Computed values

SnAl6Ga4 [I4/mmm] | r2SCAN | lowest zone-centre optical mode frequency -47 cm-1 | ω_max(Γ) without LO-TO splitting 330 cm-1
GaHgF4 [P21/c] | HSE06, on the structure from r2SCAN | electronic contribution to the relative permittivity at the HSE06 level 2.63
In2BeO4 [I4/mmm] | a calculation of effective masses (r2SCAN on HSE06's structure, without spin-orbit coupling) (remark: or more) | m_h* along the heaviest direction 50 m₀
Ni2Sr [P6/mmm] | r2SCAN | volume 19.8 Å³/atom
strontium disulfide [I4/mcm] | HSE06+D3 | calculated bandgap energy 2.34 eV; vs expt.: SrS2 (C2/c): band gap 2.47 eV (nanostructure, diffuse reflectance)
iodine monochloride [Aem2] | r2SCAN+D4 | principal component of the electric field gradient at the chlorine nucleus 35.77 10²¹ V/m² | Cl quadrupolar asymmetry parameter η_Q 0.11 | ³⁵Cl NQR frequency 35.40 MHz | ³⁵Cl nuclear quadrupole coupling constant 70.67 MHz
Y2B3C2 [Cmmm] | r2SCAN+rVV10, for the best-conducting or the mean polarisation (remark: above a zero of ε1 at 2.00 eV that is too damped to count) | ħω_p of the lowest plasmon (most conductive polarisation or polarisation average) 15.91 eV
Mn2Ba2Sb2O [P63/mmc] | r2SCAN+rVV10 | magnetization M 0.00 μ_B/atom
Ga3AsO6 [P-3] | r2SCAN+D4 | formation energy from the elements -1.90 eV per atom
Mn2BaSb2 [I4/mmm] | r2SCAN | electron effective mass 0.37 m₀
Sn4AuK3 [Pmmn] | r2SCAN+rVV10 | volume 35.1 Å³/atom
ZrS3C2N2 [P-1] | r2SCAN+rVV10 (remark: without LO-TO splitting) | top zone-centre optical mode 2102 cm-1